First-principles data

| Compound | Symmetry | System | Method | Remark | Result | experiment |
|---|---|---|---|---|---|---|
| Ta2W3 | Fmmm, orthorhombic | uniaxially strained by +2% along [100] | DFT-PBEsol | - | density of states within about 0.2 eV of the Fermi level 0.584 states/eV per atom; energy relative to the unstrained cell 5.500 meV/atom; uniaxial stress, positive in tension 5.160 GPa | - |
| Sr2RuSnO6 | I4/m | +1.6% uniaxial strain along [001] | DFT (r2SCAN) | - | density of states within about 0.2 eV of the Fermi level 0.527 states/eV per atom; spin polarisation near the Fermi level -99.98 %; largest spin moment on one atom 1.439 μB | - |
| TaAl2 | P6222 | at 16 GPa | LDA (VWN) | - | density of states within about 0.2 eV of the Fermi level 0.680 states/eV per atom | - |
| ScPtZn | Cmcm, orthorhombic | - | DFT-PBEsol | - | density of states within about 0.2 eV of the Fermi level 0.494 states/eV per atom | - |
| LaNi2Sn2 | I4/mmm, tetragonal | - | MS2 | - | density of states within about 0.2 eV of the Fermi level 0.774 states/eV per atom | - |
| Ta2CuAl | Pmmm, orthorhombic | - | DFT (LDA) | - | density of states within about 0.2 eV of the Fermi level 0.547 states/eV per atom; mean Fermi velocity 4.045 10⁵ m/s | - |
| Cr | Im-3m | - | DFT-PBEsol | - | density of states within about 0.2 eV of the Fermi level 0.687 states/eV per atom; mean Fermi velocity 5.359 10⁵ m/s; shear modulus (Hill average) 134.7 GPa; Young's modulus (Hill average) 348.6 GPa; elastic constant C11 534.8 GPa; elastic constant C12 156.9 GPa | shear modulus = 117 GPa (bcc), Young's modulus = 280 GPa, C11 = 339.8 GPa (bcc, 298 K), C12 = 68 GPa (bcc, single crystal, 300 K, adiabatic) |
| Zn3STe2 | P-3m1 | - | WC | - | density of states within about 0.2 eV of the Fermi level 0.312 states/eV per atom | - |
| Ni2NH | P-4m2 | at 4 GPa | DFT-PBEsol | doubtful | density of states within about 0.2 eV of the Fermi level 0.228 states/eV per atom | - |
| rock-salt tin antimonide | Fm-3m, cubic | (001) in-plane biaxial strain of +3%, no out-of-plane cell relaxation | DFT (LDA) | - | density of states within about 0.2 eV of the Fermi level 0.491 states/eV per atom; mean Fermi velocity 12.70 10⁵ m/s; energy relative to the unstrained cell 23.45 meV/atom; mean in-plane stress, positive in tension 4.089 GPa | - |
| L12 TiPt3 | Pm-3m | - | optB88-vdW | doubtful | density of states within about 0.2 eV of the Fermi level 0.387 states/eV per atom | - |
| HfTi3Si2Ge2 | Pm, monoclinic | at 3 GPa | vdW-DF-cx | - | density of states within about 0.2 eV of the Fermi level 0.279 states/eV per atom | - |
| TaWS4 | P-6m2, hexagonal | lattice fixed to that of TaWSe4 | optB88-vdW | - | density of states within about 0.2 eV of the Fermi level 0.429 states/eV per atom | - |
| Co3Ru | P-6m2, hexagonal | - | DFT (LDA) | - | density of states within about 0.2 eV of the Fermi level 1.121 states/eV per atom; mean Fermi velocity 3.256 10⁵ m/s; spin polarisation near the Fermi level -14.47 %; largest spin moment on one atom 1.528 μB | - |
| ordered CdSe0.2Te0.8 | I4/mmm, tetragonal | - | DFT (r2SCAN) | - | density of states within about 0.2 eV of the Fermi level 0.362 states/eV per atom | - |
| vanadium mononitride (VN) | P-6m2, hexagonal | lattice fixed to that of TaN | r2SCAN+rVV10 | doubtful | density of states within about 0.2 eV of the Fermi level 0.146 states/eV per atom | - |
| Sr2TiNbO6 | I4/m, tetragonal | - | AM05 | - | density of states within about 0.2 eV of the Fermi level 0.205 states/eV per atom | - |
| TaRuCo2 | P4/mmm, tetragonal | shear strain of +3% between the [001] and [110] directions | DFT-PBE | - | density of states within about 0.2 eV of the Fermi level 1.085 states/eV per atom; mean Fermi velocity 3.099 10⁵ m/s; energy relative to the unstrained cell 6.260 meV/atom; shear stress 5.182 GPa | - |
| TaMoS2Te2 | P-6m2 | +1.6% uniaxial strain along [0001], other dimensions held | DFT (LDA) | - | density of states within about 0.2 eV of the Fermi level 0.632 states/eV per atom; energy relative to the unstrained cell 0.586 meV/atom; uniaxial stress, positive in tension 0.814 GPa | - |
| Ga4NAs3 | Cmmm, orthorhombic | at 12 GPa | DFT-PBE | - | density of states within about 0.2 eV of the Fermi level 0.337 states/eV per atom | - |
| B2 TiPt | Pm-3m, cubic | - | DFT-PBEsol | - | density of states within about 0.2 eV of the Fermi level 1.378 states/eV per atom | - |
| hcp thulium | - | (0001) in-plane biaxial strain of -3% | DFT (LDA) | doubtful: the result may have an error that comes from the set-up or the analysis | density of states within about 0.2 eV of the Fermi level 10.01 states/eV per atom; mean Fermi velocity 0.388 10⁵ m/s; spin polarisation near the Fermi level -92.31 % | - |
| CsCl-type RuZr | - | - | revPBE | - | density of states within about 0.2 eV of the Fermi level 0.304 states/eV per atom; mean Fermi velocity 5.873 10⁵ m/s | - |
| β-molybdenum digermanide | I4/mmm, tetragonal | (001) in-plane biaxial strain of +0.5% | DFT (LDA) | - | density of states within about 0.2 eV of the Fermi level 0.245 states/eV per atom; mean Fermi velocity 3.961 10⁵ m/s | - |